Simulation summary

| crystal | space group | system | functional | remark | result | observed |
|---|---|---|---|---|---|---|
| Rh2Al3(10-10) surface | P-3m1, #164 | film thickness 10.8 Å | LDA | - | vacuum work function 4.67 eV | - |
| Tl2NiBr4 | P4/mmm | - | GGA-PBEsol | doubtful: the gap is so narrow that the bands may be inverted | harmonic mean of the directional hole effective masses 5.806 m₀ | - |
| Ag2HgSI2 | Cmc21 | - | HSE | - | a-axis lattice constant 13.97 Å; b 7.688 Å; lattice parameter c 7.275 Å; mass density 5.971 g/cm³; nearest-neighbor distance averaged over all atoms 2.607 Å; min. internuclear distance 2.367 Å | a = 13.844, b = 7.47, c = 7.103 Å (diffraction, on the paper's own axes); Ag2HgSI2 (orthorhombic): density = 6.35 g/cm³ (X-ray density) |
| UN | Fm-3m | - | PBEsol+SOC | - | magnetization M 0.46 μ_B/atom | - |
| CaTlI3 | P21/m | sheet, 4 layers | HISS+SOC | - | calculated E_g 3.81 eV | - |
| RhCo4 | I4/mmm, #139 | - | GGA-PBEsol | - | magnetization M 1.41 μ_B/atom | - |
| TiTa5Al2C4 | P3m1, #156 | germanium atom occupying an aluminum lattice site (next to 6 Al and 6 Ta), 1/8 substitution | PET-OMAD-S (machine-learned potential) | - | substitution energy 0.31 eV | - |
| Mg2Pd8Zn | Cmmm | Li substituting for Mg, 1 in 6 | r²SCAN+SOC | - | DOS near E_F (about ±0.4 eV) 0.705 states/eV per atom | - |